DFT results

| compound | symmetry | method | result | measured |
|---|---|---|---|---|
| Rb2AgMoF6 | Fm-3m | DFT (PBE) | largest atomic moment 1.69 μB; magnetisation 0.19 T; lead of parallel spins over the best other order 0.0 meV per magnetic atom | - |
| Li2Mn3S4 | Pban | r²SCAN+rVV10 | computed least direct gap 1.97 eV | - |
| LaNiReO6 | P21/m, #11 | r²SCAN+U | largest atomic moment 1.69 μB; magnetisation 0.00 T; lead of parallel spins over the best other order -4 meV per magnetic atom | - |
| Li3CrO4 | Pmn21, #31 | r2SCAN meta-GGA | largest atomic moment 0.77 μB; magnetisation 0.14 T | - |
| Be2BPS6 | C2 | HSEsol | formation energy -0.6 eV per atom | - |
| BiTaO4 | C2/c, #15 | HSE06 hybrid DFT | computed least direct gap 4.40 eV | BiTaO4 (P-1): band gap 3.06 eV (powder, UV-vis diffuse reflectance) |
| TlCaF3 | R3m, #160 | HSE06 hybrid DFT | magnetic moment 0.0 μB per atom | - |
| Na2CoO3 | C2/m, #12 | HSE06 hybrid DFT | formation energy -1.3 eV per atom | - |
| K4VI6 | Im-3m, #229 | r²SCAN+rVV10 | largest atomic moment 2.69 μB; magnetisation 0.00 T; lead of parallel spins over the best other order -1 meV per magnetic atom | - |
| NaBaP | P-62m, #189 | DD-RSH-CAM with spin-orbit coupling | computed band gap 1.7 eV | - |
| Sr3Be2O5 | P21/c, #14 | HSE06 hybrid DFT | volume 14 Å³ per atom | - |
| TbFe3(BO3)4 | R32 | r²SCAN+U | formation energy -2.5 eV per atom | - |
| AgFeOBr2 | P21/c | r²SCAN+U+rVV10 | magnetic moment 0.0 μB per atom | - |
| Ba2AuO2Cl | R-3m, #166 | r²SCAN+rVV10 | density 5.85 g/cm³; energy above competing phases 6 meV/atom; cohesive energy 4.86 eV/atom | - |
| LiAlSiS4 | I-4, #82 | DFT (PBE) | volume 21 Å³ per atom | - |
| Li10Zn2O7 | I-4m2, #119 | r2SCAN meta-GGA | volume 9 Å³ per atom | - |
| Cs6CaP2Te | R-3m, #166 | DFT (PBE) | magnetic moment 0.0 μB per atom | - |
| BaAlGeH | P3m1, #156 | HSE06 hybrid DFT | volume 21 Å³ per atom | volume 21.32 Å³/atom (300 K, diffraction) |
| MnNb2O7 | C2/c, #15 | r2SCAN meta-GGA | largest atomic moment 2.46 μB; magnetisation 0.00 T; lead of parallel spins over the best other order -6 meV per magnetic atom | - |
| LaThVN4 | P21, #4 | HSE06 hybrid DFT | computed band gap 2.6 eV | - |
| LaH2S2I | P21/m, #11 | r2SCAN meta-GGA | formation energy -1.2 eV per atom | - |
| Sr2CuMnO6 | Fm-3m, #225 | r2SCAN meta-GGA | largest atomic moment 2.50 μB; magnetisation 0.61 T; size of the spin polarisation at Fermi level 59 %; lead of parallel spins over the best other order 43 meV per magnetic atom | - |
| CaNi2Si3 | I-4m2, #119 | r2SCAN meta-GGA | computed band gap 0.0 eV | - |
| Cu3(OH)2F4 | P21/c, #14 | r2SCAN meta-GGA | density 4.71 g/cm³; energy above competing phases 15 meV/atom; cohesive energy 3.76 eV/atom | - |
| Li3LaSb2 | P-3m1, #164 | r²SCAN+rVV10 | density 4.86 g/cm³; energy above competing phases -33 meV/atom; cohesive energy 3.47 eV/atom | - |
| CaEu(CO3)2 | R-3, #148 | r2SCAN meta-GGA | computed band gap 1.2 eV | - |
| Na2Se2 | P63/mmc | HSEsol | formation energy -0.9 eV per atom | formation enthalpy -193.9 kJ/mol for NaSe, or -1.005 eV/atom (reaction calorimetry in liquid ammonia) |
| Lu6Co6Ni16Al | Fm-3m, #225 | r2SCAN meta-GGA | volume 14 Å³ per atom | - |
| YbMgSi | Pnma, #62 | r2SCAN meta-GGA | volume 22 Å³ per atom | - |
| CsPrHgSe3 | Cmcm, #63 | r2SCAN meta-GGA | density 5.84 g/cm³; energy above competing phases -21 meV/atom | density 6.153 g/cm³ (orthorhombic, 153 K, calculated from X-ray cell) |
| Cu9Hg2S7 | C2 | r2SCAN meta-GGA | formation energy -0.2 eV per atom | - |
| Lu2CTe | P63/mmc, #194 | r2SCAN meta-GGA | formation energy -1.1 eV per atom | - |